{"compound": "ThPd(001) slab", "space_group": "#62", "system": "11.6 Å film", "method": "r²SCAN+SOC", "remark": "doubtful: it includes the strain energy of another functional's geometry", "γ_surf [J/m^2]": 1.49}
{"compound": "2H-SiC(11-20) slab", "space_group": "#186", "system": "6.2 Å film, hydrogen-capped", "method": "PBE+D3", "remark": "doubtful: it includes the strain energy of another functional's geometry", "surface formation energy with respect to the bulk and H2 molecules [J/m^2]": 0.118}
{"compound": "Hf2Zr2SiN3", "space_group": "#12", "method": "PBE", "theoretical electronic band gap [eV]": 0.00}
{"compound": "KRbSn2O3", "space_group": "#166", "system": "neutral V_Rb defect, 28-atom cell", "method": "PBE", "average outward relaxation of the first-neighbor shell around the defect [Å]": 0.156, "maximum change in position of a host atom [Å]": 0.161}
{"compound": "VCo2NiSi2", "space_group": "#31", "method": "PBE", "V/N [A^3/atom]": 11.8}
{"compound": "Ge2Si3C3Sn2", "space_group": "#156", "system": "neutral V_Si defect (site 3 of 3), 30-atom cell", "method": "r2SCAN", "remark": "doubtful", "density of states within about 0.4 eV of the Fermi energy [states/eV per atom]": 0.123}
{"compound": "GeSi2O6", "space_group": "#21", "method": "MACE-MPA-0 (machine-learned potential)", "V/N [A^3/atom]": 14.8}
{"compound": "WSiC2", "space_group": "#160", "system": "neutral C_W defect, 28-atom cell", "method": "PBEsol", "density of states within about 0.4 eV of the Fermi energy [states/eV per atom]": 0.381}
{"compound": "Al5InAs3P3", "space_group": "#1", "method": "SCAN", "remark": "doubtful: it includes the strain energy of another functional's geometry", "formation energy from the elements [eV atom⁻¹]": -0.62}
{"compound": "orthorhombic NiGe", "space_group": "Pnma", "system": "(100) surface, 13.3 Å film", "method": "PBEsol", "density of states within about 0.2 eV of the Fermi energy [states/eV per atom]": 0.460}
{"compound": "Ga2CO(11-20) slab", "space_group": "#156", "system": "5.0 Å film", "method": "PBE", "work function [eV]": 4.97}
{"compound": "HfZrTi2N4", "space_group": "#119", "system": "neutral V_Ti defect (site 1 of 2), 32-atom cell, from the pure elements", "method": "r2SCAN", "remark": "doubtful: it includes the strain energy of another functional's geometry", "E_f [eV]": 2.30}
{"compound": "Pb4SnSe5(100) slab", "space_group": "#139", "system": "4.3 Å film", "method": "vdW-DF-cx", "remark": "doubtful: it includes the strain energy of another functional's geometry", "γ_surf [J/m^2]": 0.39}
{"compound": "PbO", "space_group": "#129", "system": "2D sheet, 2 layers", "method": "rVV10", "VBM depth below vacuum [eV]": 4.47}
{"compound": "Sc4InN5", "space_group": "I4/m", "method": "PET-OMAD-S (machine-learned potential)", "V/N [A^3/atom]": 11.4}
{"compound": "B19 MoIr", "method": "LDA", "remark": "doubtful: it includes the strain energy of another functional's geometry", "formation energy from the elements [eV atom⁻¹]": -0.32}
{"compound": "TaMoCN", "space_group": "P-6m2", "system": "neutral C vacancy, 32-atom cell, from the pure elements", "method": "PET-MAD-S 1.6 (machine-learned potential)", "E_f [eV]": 1.44}
{"compound": "CoAg(11-20) slab", "space_group": "#187", "system": "5.3 Å film", "method": "PBE", "density of states within about 0.2 eV of the Fermi energy [states/eV per atom]": 1.028, "maximum spin magnetic moment on a single atom [μB]": 1.839}
{"compound": "ordered AlP0.5As0.5(11-20) slab", "space_group": "#156", "system": "5.9 Å film", "method": "PBEsol", "remark": "doubtful: it includes the strain energy of another functional's geometry", "γ_surf [J/m^2]": 0.86}
{"compound": "FeNiB2", "space_group": "#11", "method": "PET-OMat-S (machine-learned potential)", "V/N [A^3/atom]": 7.9}
{"compound": "HfTaNbC3", "space_group": "#44", "system": "neutral V_Ta defect, 30-atom cell", "method": "PBEsol", "density of states within about 0.4 eV of the Fermi energy [states/eV per atom]": 0.260}
{"compound": "PbCdS2", "space_group": "R-3m", "system": "(10-10) surface, 3.5 Å film", "method": "PBEsol", "VBM depth below vacuum [eV]": 4.38}
{"compound": "Ca2OsH6", "space_group": "#225", "method": "PBE", "theoretical lowest direct bandgap [eV]": 2.752}
{"compound": "MnNiCo2Pd12", "space_group": "#139", "method": "PBEsol", "total magnetic moment per atom [Bohr magnetons per atom]": 0.74}
{"compound": "IrPtGeSi", "space_group": "P21/m", "system": "(010) surface, 3.6 Å film", "method": "PBEsol", "average distance from each atom to its closest neighbor [Å]": 2.356, "height difference between the highest and lowest nuclei in the film [Å]": 3.007, "minimum atomic pair distance r_min [Å]": 2.317}
{"compound": "Pt3SSe3Te2", "space_group": "#156", "system": "neutral Se_Te defect (site 2 of 2), 36-atom cell, from the pure elements", "method": "PBE", "remark": "doubtful: it includes the strain energy of another functional's geometry", "E_f [eV]": -0.44}
{"compound": "HfSnSi2O8", "space_group": "Imm2", "method": "PBEsol", "electron effective mass m* [m₀]": 0.34}
{"compound": "SrMgAlTaO6", "space_group": "#216", "method": "RPBE", "remark": "doubtful: it includes the strain energy of another functional's geometry", "ΔE_mix vs. Fm-3m Sr2AlTaO6 and Fm-3m Mg2AlTaO6 [meV/atom]": 10.19}
{"compound": "CdHgS2", "space_group": "Pca21", "system": "(100) surface, 7.2 Å film", "method": "PBE", "VBM depth below vacuum [eV]": 5.82}
{"compound": "Sc2Sb2Se3Te3", "system": "2D sheet", "method": "PBE", "remark": "doubtful", "electron affinity χ [eV]": 4.59}
{"compound": "ordered InSe0.5S0.5", "space_group": "#160", "method": "PBE+D3", "remark": "doubtful: it includes the strain energy of another functional's geometry", "formation energy from the elements [eV atom⁻¹]": -0.58}
{"compound": "GaAl2N3", "space_group": "#156", "experiment": "GaAl2N3 (alloy, P63mc): band gap 4.87 eV (film, optical transmittance and reflectance)", "method": "HSE06@PBE", "theoretical widest band gap in the vicinity of the Fermi level [eV]": 4.504, "theoretical energy separation between the highest filled and lowest empty states [eV]": 4.504}